Calculated properties

| Compound | Space group | Case | Functional | Remark | Calculated band gap [eV] | expt. |
|---|---|---|---|---|---|---|
| LiAgScAlSe4 | C2, no. 5 | - | HSE06 | - | 3.1 | - |
| TiMo2Se6 | P3m1, no. 156 | under +1.8% shear between [1-100] and [11-20] | rev-vdW-DF2 | - | 0.0 | - |
| Ti2Pd5Cu | I4/mmm, no. 139 | in the Mn2Pd5Cu lattice | PBEsol | - | 0.0 | - |
| HCoOCl | P63mc | spins up-down-up-down | B3LYP | doubtful | 2.3 | - |
| wurtzite AlP | - | (0001) in-plane biaxial strain of -1.5% | LDA | - | 1.8 | unstrained AlP (zincblende, F-43m): band gap 2.45 eV (298 K, indirect) |
| Cd3Hg3Se2Te4 | Cm, no. 8 | - | r²SCAN0 | - | 1.4 | - |
| Gd4BiSbO4 | P4/mmm, no. 123 | - | PBEsol | - | 0.0 | - |
| lonsdaleite Si | - | under +2.25% shear between [0001] and [1-100] | HSE06 | - | 0.9 | unstrained Si (4-layer polytype, P63/mmc): band gap 1.2 eV (optical transmission) |
| Fe2CoAl2Ga2 | Fmmm, no. 69 | (001) in-plane biaxial strain of -4.5% | HSE06 | - | 0.0 | - |
| IrFeZn6 | Pmm2, no. 25 | - | HISS | not the ground state | 0.0 | - |
| La2Ni3MnSi4 | P-4m2, no. 115 | in the La2Ni3MnGe4 lattice | HSE06 | - | 0.0 | - |
| layered perovskite Sr2RuO4 | I4/mmm | at 10 GPa | MS1 | - | 0.0 | - |
| Fe3Mn2 | I4/mmm, no. 139 | - | PBEsol | - | 0.0 | - |
| β-O | R-3m, no. 166 | - | HSE06+D3(BJ) | - | 4.1 | - |
| Pt2Pd3Si4 | P3m1, no. 156 | - | BEEF-vdW | - | 0.0 | - |
| Ce4CuPt3In2 | Amm2, no. 38 | - | HSE06 | - | 0.0 | - |